Calculated properties

Formula & Space group & Functional & Volume [Å³/atom] & expt. \\
\hline
TiLaTlO4 & P4/nmm, #129 & r2SCAN+rVV10 & 15 & - \\
ilmenite-type manganese metagermanate & - & DFT (r2SCAN) & 10 & MnGeO3 (Pbca): volume 12.20 Å³/atom (diffraction) \\
Cd2SiS4 & I-4, #82 & r2SCAN+rVV10 & 23 & - \\
MoMnN2 & Pbcm, #57 & DFT (r2SCAN) & 10 & - \\
Y7Cu2Te2 & Imm2 & r2SCAN+rVV10 & 27 & - \\
Sc2GeS & R-3m, #166 & DFT (r2SCAN) & 19 & - \\
AlFeLa2O6 & P21/c, #14 & r2SCAN+U & 12 & - \\
Ba3V2O8 & R-3m & r2SCAN+rVV10 & 16 & volume 15.88 Å³/atom (diffraction) \\